Crystal, Space group, System, lab value, Theory, Remark, Result
theta-aluminium oxide, -, treated as non-magnetic, Al2O3 (R-3c): band gap = 8.8 eV, r2SCAN meta-GGA, -, "calculated smallest direct band-gap energy Eg,dir 5.85 eV"
MnIrSi, "Pnma, #62", -, -, DFT-LDA, -, stabilization energy of the lowest collinear or noncollinear state relative to the ferromagnet 46 meV per magnetic atom
trinickel tellurate, "R3, #146", -, -, r2SCAN+U, -, energy lowering from the most stable collinear to a spiral spin structure 0.0 meV per magnetic atom; magnitude of the spin-spiral wave vector q 0 ° per nm; angle away from parallel or antiparallel alignment for the spiral's nearest rotating spins 0.00 °; portion of the energy cost of twisting the magnetic order offset by frustrated couplings 0.00 %
TiIr3O8, P2, -, -, r2SCAN meta-GGA, -, calculated density 9.92 g/cc; energy above the convex hull of competing phases 105 meV per atom; atomization energy per atom 5.50 eV per atom; density of states at the Fermi level 0.28 per eV per atom
gadolinium chromate(V) zircon, -, element: Cr, -, PBEsol+U+V (U and V by linear response), -, maximum local magnetic moment (PBEsol+U+V) 6.83 Bohr magnetons
NaMgAs, P4/nmm, -, -, the relaxation of a second structure type (r2SCAN), -, ΔEg^DFT (initial phase → half-Heusler) -0.13 eV; [V(half-Heusler) − V(initial)]/V(initial) -0.2 %
FeTa3N6, "R-3, #148", -, -, r2SCAN+rVV10, the magnetic order is undecided, maximum local magnetic moment 3.73 Bohr magnetons; saturation magnetisation μ_0M_s 0.32 T; magnitude of the spin polarization at the Fermi level 100 %; ferromagnetic stabilization energy relative to the lowest competing magnetic order 1 meV per magnetic atom
Pt2Al3Si, "Pn-3m, #224", -, -, DFT (PBEsol), -, average volume per atom 16.6 Å^3/atom
AlRhO3, "R3c, #161", treated as non-magnetic, -, r2SCAN+U, -, ΔEf -2.16 eV per atom
HfPdSi, "Pnma, #62", -, -, r2SCAN meta-GGA, -, modulus of elasticity in shear 101 GPa; modulus of elasticity 256 GPa
MoSbS4, "P-1, #2", -, -, r2SCAN+rVV10, -, calculated density 4.46 g/cc; energy above the convex hull of competing phases 145 meV per atom; atomization energy per atom 4.00 eV per atom
MoNi2Cu, "Pmmm, #47", -, -, r2SCAN meta-GGA, -, ΔEf 0.01 eV per atom
Nb4VSe8, "P6_3/mmc, #194", -, -, r2SCAN+rVV10, -, average volume per atom 20.4 Å^3/atom
Bi2SiS5, P21/c, -, -, HSE06+D3, -, "calculated smallest direct band-gap energy Eg,dir 2.90 eV; calculated density 5.01 g/cc"
Lu2NiGeF2, "P3m1, #156", -, -, HSE06 hybrid DFT, -, calculated electronic band gap 0.00 eV
Nb6BiSb, F4132, (211) surface, -, r2SCAN meta-GGA, -, surface energy σ 1.94 J m-2